L12 FePd3 [Pm-3m] by r2SCAN meta-GGA → bulk modulus 187 GPa [experiment: bulk modulus 183 GPa (atomically ordered cubic (Cu3Au type), high-pressure powder neutron diffraction)]
SrCrO4 [I41/a] by r2SCAN+U → bulk modulus 77 GPa
CaCu2SiSe2S2 [C2] by r2SCAN meta-GGA → bulk modulus 60 GPa
Mo15VFeMg7O56 [No. 1] by r2SCAN+U → bulk modulus 53 GPa
Sc3MoO6 [Ia-3] by r2SCAN+U → bulk modulus 187 GPa
Bi2Sr2O2S3 [No. 12] by r2SCAN meta-GGA → bulk modulus 49 GPa
BiAl2As [No. 115] by r2SCAN+rVV10 → bulk modulus 59 GPa
IrNi2Hf [No. 123] by r2SCAN meta-GGA → bulk modulus 223 GPa
BiSc2Te [No. 57] by DFT (PBEsol) → bulk modulus 66 GPa
Cd2SeS [No. 156] by r2SCAN+rVV10 → bulk modulus 58 GPa
Ac4GeSe3 [No. 139] by r2SCAN+rVV10 → bulk modulus 65 GPa
Al3FeTa2 [No. 194] by r2SCAN meta-GGA → bulk modulus 172 GPa
potassium graphite (KC8) by r2SCAN meta-GGA → bulk modulus 111 GPa
GaZr6N4 [Cmcm] by r2SCAN meta-GGA → bulk modulus 194 GPa
NbHf15C8N8 [No. 1] by r2SCAN meta-GGA → bulk modulus 264 GPa
hexagonal Y2O2S [P-3m1] by r2SCAN meta-GGA → bulk modulus 127 GPa